Within MACE-MPA-0 (machine-learned potential), SnTe$_2$ in I4/mcm is found to have an enthalpy of formation of -0.13 eV atom⁻¹. Within r2SCAN, Ba2HfBiO6 in R-3 is found to have a DOS within ~0.2 eV of E$_F$ of 0.237 states/eV per atom. Within r²SCAN+rVV10, ZrV$_2$S$_4$Te$_2$ in P-3m1 is found to have a mean atomic volume of 22.5 Å3/atom. Within HSE06+D3(BJ), Hf2SnS4Se2 in P3m1 is found to have an energy at which optical absorption first reaches 10 per micrometre of 2.555 eV, a R at 589 nm of 28.06 %, a n(589 nm) of 3.253, an extinction coefficient κ (λ = 589 nm) of 0.017, a n(193 nm) of 2.504 and an extinction coefficient κ (λ = 193 nm) of 1.657. Within N12, Bi$_2$MnO$_6$ in P-31m (remark: not the ground state) is found to have a calculated electronic band gap of 0.00 eV. Within PBEsol, BaSb$_3$ in P2$_1$/c is found to have an extinction coefficient κ (λ = 193 nm) of 1.957. Within DD-r²SCANH, BeZnGe2N4 in Aem2 is found to have a calculated electronic band gap of 3.87 eV. MnP-type ZrTe (at 2 GPa) was studied in PBEsol, where its mean atomic volume equals 23.3 Å3/atom. Experiment gives ZrTe (Pnma) at ambient pressure a volume of 24.20 Å³/atom (293 K, diffraction). Within HSE12s, CN in Pnnm (at 4 GPa) is found to have a calculated electronic band gap of 5.71 eV. CdZnZr$_4$C$_2$ in P-6m2 was studied in r2SCAN, where its enthalpy of formation equals -0.64 eV atom⁻¹. NaLi2AgI4 in Aem2 was studied in PBEsol, where its bulk elastic modulus equals 17 GPa. Within v2-sregTM, Na2LiNiH6 in Fm-3m (at 9 GPa) is found to have a DOS within ~0.2 eV of E$_F$ of 0.262 states/eV per atom. Within PET-OMAD-S (machine-learned potential), Ga5Al3P8 in Amm2 is found to have a modulus of rigidity (Hill average) of 43.81 GPa, a Young's modulus E in the Hill approximation of 111.1 GPa, an isotropic Poisson ratio (VRH) of 0.268, a Vickers hardness (empirical model) of 6.615 GPa, a polycrystalline longitudinal elastic wave velocity v$_l$ of 6.312 km/s and a transverse acoustic velocity v$_T$ in polycrystalline form of 3.551 km/s. Within PBEsol, GaHgIr$_2$ in Pm-3m (remark: doubtful: two programs disagree under PBEsol) is found to have a configurational energy (Fm-3m ordering taken as zero) of -84.14 meV atom⁻¹. Within r2SCAN, ZnMgC in P4$_2$/mmc is found to have a mean atomic volume of 12.2 Å3/atom. Al$_3$Rh$_2$Fe in P4/mmm was studied in MACE-MPA-0 (machine-learned potential), where its lowest optical phonon frequency at Γ (imaginary shown as negative) equals 114.8 cm^-1.